Simulation summary

| Formula | Space group | Case | Theory | Remark | Result | expt. |
|---|---|---|---|---|---|---|
| Fe1 Hf4 Pt1 | P4/mcc, no. 124 | neutral vacant Pt site (Va$_{Pt}$), supercell size: 24 atoms, reference: pure elements | PBEsol | - | formation energy 3.50 eV | - |
| Mo2 Ru1 Te4 | P$\bar{1}$, no. 2 | (001) surface, thickness t = 14.1 Å | PET-OMAD-S (machine-learned potential) | - | surface energy 0.22 J/m² | - |
| Ga4Se3Te3 | Cm | (010) surface, 8.1 Å film | HSE06 | - | mean distance to the nearest neighbour 2.414 Å; distance between the film's outermost nuclei 7.554 Å; shortest distance between two atoms 2.327 Å | - |
| chalcopyrite AgGaS$_{2}$ | - | (110) surface, thickness t = 16.0 Å | HSE06@PBE | - | calculated smallest direct gap 2.586 eV | bulk AgGaS2 (I-42d): band gap = 2.62 eV (298 K) |
| Au1 Cu2 Ni6 Sn3 | I4/mmm, no. 139 | neutral vacant Ni site (Va$_{Ni}$) (8-fold site), supercell size: 24 atoms, reference: pure elements | SevenNet-0 (machine-learned potential) | doubtful: it relaxed to a cell whose proportions differ from the given one's by over 8% | formation energy 0.26 eV | - |
| Se2 Zr1 | P$\bar{6}$m2, no. 187 | two-dimensional structure, number of layers: 5 | HSE03 | - | calculated smallest direct gap 1.585 eV | bulk Se2 Zr1 (P-3m1): smallest direct gap = 1.61 eV |
| Ba4ScBi3O12 | Im-3m | Fe substituting for Bi, 1 in 6 | r2SCAN | - | lattice constant a 8.459 Å; mean distance from the doped site to its 6 nearest neighbours 2.062 Å; change in volume per atom -3.873 % | - |
| Er1 H3 O3 | P6$_{3}$/m, no. 176 | (0001) surface, thickness t = 7.0 Å | PBEsol | not the ground state | distance between the film's outermost nuclei 6.701 Å; shortest distance between two atoms 0.971 Å | - |